Q: What does r2SCANh give for Ca2InNbO6 (space group P21/c)?
A: The volume is 12.4 Å^3/atom.
As measured, it has a volume of 12.52 Å³/atom (diffraction).